compound & symmetry & system & method & computed E$_{gap}$ [eV] & experiment \\
\hline
vacancy-ordered double perovskite cesium tellurium chloride & #225 & - & GW (G0W0 from PBEsol) & 4.2 & optical gap = 2.51 eV (powder, optical absorption edge) \\
GaCu$_2$Ag & #123 & - & HSE06 & 0.0 & - \\
Li$_2$CaPbCl$_6$ & #146 & under uniaxial strain of +1.5% in the [0001] direction & HSE06 & 5.3 & - \\
HgCN$_2$ (mercury(II) cyanamide) & #166 & - & optB86b-vdW & 0.6 & - \\